Computed values

formula	symmetry	case	functional	remark	top zone-centre optical mode [cm⁻¹]	experimental value
AlAsBi3Ga3	Pm	-	HSE06 hybrid DFT	without LO-TO splitting	319	-
ordered CaCuSb0.25As0.75	I4mm	pressurized to 10 GPa	PET-OMat-S (machine-learned potential)	without LO-TO splitting	268	-
CoPt4	I4/m	-	DFT (PBEsol)	without LO-TO splitting	187	-
Au3In	Pm-3m	-	HSE06 hybrid DFT	without LO-TO splitting	132	-
F6In2Ti	C2/m	+3% shear deformation between [001] and [010]	DFT (PBEsol)	without LO-TO splitting	574	-
GaMnO3	P63/mmc	keeping the NiGaO3 lattice	DFT (PBEsol)	without LO-TO splitting	724	-
B3 AlAs	-	(111) biaxial strain, ε = +2%	r2SCAN meta-GGA	without LO-TO splitting	352	unstrained AlAs (zinc blende, F-43m): highest zone-centre phonon 363 cm⁻¹ (Raman)
Ag8CoCu	Cmmm	-	DFT (PBEsol)	not the ground state; without LO-TO splitting	210	-
Sn3S2Se4	P3m1	-0.5% uniaxial strain along [0001]	rVV10	without LO-TO splitting	289	-
BaPt2Zn2	I4/mmm	pressurized to 2 GPa	HSE06 hybrid DFT	without LO-TO splitting	172	-
Cu2S2SiTe2Zn	C2	(001) biaxial strain, ε = -1.5%	HSE06 hybrid DFT	without LO-TO splitting	491	-
AlAsHNa	P63mc	keeping the NaAlPH lattice	CAM-B3LYP	without LO-TO splitting	1736	-
CaGa2O7Sb2	R32	-	r2SCAN meta-GGA	without LO-TO splitting	874	-
H2TeZr	R3m	-	DFT (PBEsol)	without LO-TO splitting	1255	-
Cl2FY	P63/mmc	keeping the YFBr2 lattice	r2SCAN+D3(BJ)	without LO-TO splitting	367	-
CaPt3SrZn	R3m	pressurized to 10 GPa	PET-OMAD-S (machine-learned potential)	without LO-TO splitting	275	-
Cu2SrTe2	I4/mmm	-1.2% uniaxial deformation along [100]	HSE12s+SOC	without LO-TO splitting	137	-
Nb2GaC MAX phase	P63/mmc	+1.2% biaxial strain in the (11-20) plane	DFT (PBEsol)	without LO-TO splitting	658	-
ilmenite-type MnNiO3	-	-3% biaxial strain parallel to (0001), zero out-of-plane strain	HSE06 hybrid DFT	without LO-TO splitting	756	-
Mo2Zn	P-3m1	-	HSE06 hybrid DFT	without LO-TO splitting	238	-
O3ScY	Imma	-	optB88-vdW	without LO-TO splitting	692	-
Au4Ag2ZnCd	I4/mmm	+2% uniaxial strain along [110]	DFT (PBEsol)	without LO-TO splitting	165	-
scheelite-type GeO4Zr	-	(100) biaxial strain, ε = +1.6%	rigid-ion Morse (force field)	without LO-TO splitting	889	unstrained GeO4Zr (I41/a): highest zone-centre phonon 802 cm⁻¹ (powder, Raman spectroscopy)
Ca2MgN2	C2/m	(001) biaxial strain, ε = +1%	r2SCAN meta-GGA	without LO-TO splitting	571	-